DFT results

compound, space group, system, method, result, measured
Cd2SiO4 (cadmium orthosilicate), "Fddd, orthorhombic", -, PBE0, C33 287 GPa; C44 25.3 GPa; C66 40.8 GPa, -
pyrite-type nickel disulfide, "Pa-3, cubic", at the r2SCAN geometry, r2SCAN0, computed energy band gap 3.84 eV, band gap = 0.3 eV (pyrite)
rock-salt potassium iodide, -, -, B3LYP, computed minimum direct band gap 5.11 eV, band gap = 6.3 eV (direct)
corundum-type titanium(III) oxide, "R-3c, rhombohedral", -, LAK, rigidity modulus μ of the isotropic aggregate 87.3 GPa; polycrystalline elastic modulus E 229 GPa; polycrystalline Poisson's ratio ν 0.314; C11 330 GPa; C12 131 GPa; C13 166 GPa, "shear modulus = 94.5 GPa, Poisson's ratio = 0.302 (α-Al2O3 type, 296 K, Hill average of single-crystal constants, ultrasonic pulse)"
L21 GaMnNi2, -, -, vdW-DF-cx, mean atomic volume 11.8 Å^3/atom, -
As2K3S8Sm, "C2/c, monoclinic", -, PBE0, formation energy from the elements -1.04 eV atom⁻¹, -
YbB6 (ytterbium hexaboride), "Pm-3m, cubic", -, revTPSS, lattice constant a 4.094 Å, a = 4.14 Å (cubic)
beta-manganese sulfide, -, -, LAK, mean atomic volume 22.3 Å^3/atom, volume = 21.95 Å³/atom (diffraction)